Simulation summary

Task: estimate the r²SCAN result for Ti4Ge3N8 in R-3m.
Answer: V/N 10.5 Å3/atom

Q: What does r²SCAN give for Zr2N2Po in P2_1/m?
A: The V/N is 19.1 Å3/atom.

Q: What does GGA-PBEsol give for the indium tin telluride In12Sn5Te12 in I-43m?
A: The V/N is 35.6 Å3/atom.

Q: What does r2SCAN+rVV10 give for Mg2HfTiN4 in C2/c?
A: The V/N is 10.5 Å3/atom.

Q: What does r2SCAN+U give for Cs8Mo3AsO16 in P-1 (ISPIN = 1)?
A: The V/N is 23.2 Å3/atom.

Task: estimate the r2SCAN+rVV10 result for BiIrS in P213.
Answer: V/N 19.5 Å3/atom

Task: estimate the r²SCAN result for the yttrium zirconium nitride Y2Zr2N3 in R-3m.
Answer: V/N 15.4 Å3/atom

Task: estimate the r²SCAN result for Tl9GaTi3O12 in Pm.
Answer: V/N 19.4 Å3/atom

Task: estimate the r2SCAN+rVV10 result for Sc5Sb2Te2 in Cmce.
Answer: V/N 23.4 Å3/atom

Q: What does HSE give for the magnesium cobalt oxide Mg16Co3O19 in R-3?
A: The V/N is 9.3 Å3/atom.

Q: What does HSE give for the copper iron molybdenum oxide CuFeMo2O8 in C2/c?
A: The V/N is 14.4 Å3/atom.

Q: What does r²SCAN give for the strontium copper silicide SrCuSi in P6_3/mmc?
A: The V/N is 22.6 Å3/atom.

Task: estimate the r2SCAN+rVV10 result for Pb2Sc5Zr2N6 in P63/mmc.
Answer: V/N 14.3 Å3/atom

Task: estimate the HSE result for Be3SeS2 in Cc.
Answer: V/N 15.2 Å3/atom

Q: What does r²SCAN give for the scandium phosphide Sc4P3 in I4/mmm?
A: The V/N is 20.6 Å3/atom.

Task: estimate the r2SCAN+rVV10 result for the neodymium telluride Nd2Te5 in Cmcm.
Answer: V/N 31.1 Å3/atom
Experimentally, it has a volume of 30.62 Å³/atom (diffraction).

Task: estimate the r²SCAN result for the rubidium bismuth oxide RbBiO3 in Fd-3m.
Answer: V/N 17.2 Å3/atom

Q: What does r2SCAN+rVV10 give for Sc2TeI4 in C2/m?
A: The V/N is 36.3 Å3/atom.

Q: What does r²SCAN give for the strontium rhodium arsenide SrRhAs in P2_13?
A: The V/N is 23.2 Å3/atom.

Task: estimate the r²SCAN result for Co5Cu3Al8 intermetallic in Pm-3m.
Answer: V/N 12.0 Å3/atom

Task: estimate the r²SCAN result for NiAs-type MgS.
Answer: V/N 17.7 Å3/atom
Experiment gives MgS (Fm-3m) a volume of 17.61 Å³/atom (diffraction).

Q: What does r²SCAN give for MoRu3 in P63/mmc?
A: The V/N is 14.0 Å3/atom.

Task: estimate the r²SCAN result for Pd3AsS5 in P212121.
Answer: V/N 18.4 Å3/atom

Task: estimate the r²SCAN result for Co2HfAl in Fm-3m.
Answer: V/N 13.7 Å3/atom